Simulation summary

| Compound | Symmetry | System | Functional | Remark | Volume [Å³ per atom] | expt. |
|---|---|---|---|---|---|---|
| CaZnO2 | P4/mmm | - | MACE-MPA-0 (machine-learned potential) | - | 12.5 | - |
| SrMo2Ge2C | P4/mmm | - | PBEsol | - | 16.8 | - |
| SnWS4 | Cm | - | rVV10 | - | 21.9 | - |
| isoferroplatinum (FePt3) | - | -1.5% uniaxial strain along [110] | r2SCAN | not the ground state | 14.6 | unstrained FePt3 (Pm-3m): volume 14.42 Å³/atom (diffraction) |